PBE gives B6Co21Lu2 in Fm-3m, No. 225 a formation enthalpy of -0.2 eV atom⁻¹.

GW (G0W0@PBE) gives GaInN2 in P3m1, No. 156 a calculated E_gap of 0.8 eV. Experimentally, In0.5Ga0.5N (alloy, wurtzite, P63mc) has a band gap of 1.75 eV (film, 295 K, optical absorption).

LDA gives cubic CdCl3Cs a bulk elastic modulus of 41 GPa.

PBE gives calcite-type BGaO3 an effective mass of electrons of 0.54 m₀.

GFN1-xTB (tight binding) predicts that W2MoReS8 in P3m1 (at 8 GPa) has a V/N of 16 Å3/atom.

PET-MAD-S 1.6 (machine-learned potential) predicts that GeSi5Sn2 in Cm, No. 8 (remark: without LO-TO splitting) has a highest Γ-point phonon frequency of 450 cm^-1.

PBEsol predicts that LiScTe2 in R-3m, No. 166 (remark: without LO-TO splitting) has a highest Γ-point phonon frequency of 264 cm^-1.

SevenNet-l3i5 (machine-learned potential) predicts that a free-standing 2D crystal of SnTe has a min. optical phonon freq. at Γ (imag. as negative) of 39.85 cm^-1.

PBEsol predicts that SrSc2ZrO6 in P4/mmm (at 3 GPa) has an a-axis lattice constant of 3.891 Å, a lattice constant c of 8.050 Å, a ρ of 4.970 g/cc, a mean nearest-neighbour distance of 2.112 Å and a mean bond length between the Zr site and its 12 nearest neighbours of 2.591 Å.

PBE predicts that HfZr4C2N3 in R3m (at 8 GPa) (remark: doubtful) has a density of electronic states g(E) within roughly 0.2 eV on either side of the Fermi level of 0.232 states/eV per atom.

PBEsol predicts that Ge3S2Te in P-3m1 (remark: doubtful: the gap is so narrow that the bands may be crossed or inverted) has a calculated minimum direct band gap of 0.111 eV.

RPBE gives CeZr in R-3m, No. 166 (+1% isotropic strain within the (0001) plane) a density of electronic states g(E) within roughly 0.2 eV on either side of the Fermi level of 2.304 states/eV per atom and a mean carrier speed at the Fermi energy of 2.755 10⁵ m/s.